Calculated properties

Calculations on AgIn₂PS₂ in I-4m2, tetragonal with MACE-MPA-0 (machine-learned potential) yield a V/N of 25.7 Å^3/atom.
With SCAN+rVV10, we obtain for ZrAg₅ in P4/mmm, tetragonal a V/N of 17.6 Å^3/atom.
With PBEsol+D3, we obtain for Cs₂SrMgBi₂ in P-4m2, tetragonal a V/N of 41.7 Å^3/atom.
With GGA-PBEsol, we obtain for rock salt zirconium mononitride (-1.5% uniaxial strain parallel to [111]) a V/N of 11.7 Å^3/atom. In experiments on unstrained ZrN (Fm-3m), the volume is 11.99 Å³/atom (diffraction).
Calculations on Mg₂GeO₄ (magnesium orthogermanate) in Fddd, orthorhombic with rigid-ion Morse (force field) yield a V/N of 11.8 Å^3/atom. Measurements on Mg2GeO4 (Fd-3m) find a volume of 10.01 Å³/atom (diffraction).
With HISS+SOC, we obtain for TiIr7 in Fm-3m (+2% biaxial strain in the (001) plane) a V/N of 14.2 Å^3/atom.
With HSE, we obtain for LaSnC in P4/nmm, tetragonal a V/N of 23.9 Å^3/atom.
With HSE, we obtain for TiAg in Pmma, orthorhombic a V/N of 17.4 Å^3/atom. Measurements on TiAg (P4/mmm) find a volume of 17.17 Å³/atom (diffraction).